Within DFT-r2SCAN, Sc2TiB6 (space group P6/mmm) is found to have a cell volume per atom of 9.5 A^3/atom.
Within MACE-MPA-0 (machine-learned potential), InTaO4 (space group Cmmm) is found to have a cell volume per atom of 12.9 A^3/atom. In experiments on InTaO4 (P2/c), the volume is 11.98 Å³/atom (diffraction).
Ti3Pt2NiAl3 (space group P-62m) was studied in DFT-r2SCAN, where its cell volume per atom equals 15.1 A^3/atom.
the barium manganese iron arsenide BaMnFeAs2 (space group I-4m2, no. 119) was studied in PET-OMat-S (machine-learned potential) (remark: doubtful: it relaxed to a cell whose proportions differ from the given one's by over 8%), where its cell volume per atom equals 20.9 A^3/atom.
Within PET-OMat-S (machine-learned potential), Sc2Se3 (space group P21/m) is found to have a cell volume per atom of 25.1 A^3/atom.
the silver gold vanadium selenide AgAu2VSe4 (space group P-42m, no. 111) was studied in DFT-PBEsol, where its cell volume per atom equals 26.9 A^3/atom.
GaAl3Sb2As2 (space group Amm2, no. 38) was studied in AM05, where its cell volume per atom equals 26.2 A^3/atom.
Within DFT-r2SCAN, CoGa2 intermetallic (space group Fddd, no. 70) is found to have a cell volume per atom of 14.0 A^3/atom.
the potassium lithium thallium antimonide KLiTlSb (space group R3m, no. 160) was studied in DFT-r2SCAN, where its cell volume per atom equals 32.4 A^3/atom.
Y2Ni8SiGe (space group Immm, no. 71) was studied in PET-OMat-S (machine-learned potential), where its cell volume per atom equals 13.8 A^3/atom.
Nb3AsP2 (space group Fdd2, no. 43) was studied in MACE-MPA-0 (machine-learned potential), where its cell volume per atom equals 16.2 A^3/atom.
Within MACE-MPA-0 (machine-learned potential), MnPbTeO6 (space group P312, no. 149) (remark: not the ground state) is found to have a cell volume per atom of 14.1 A^3/atom.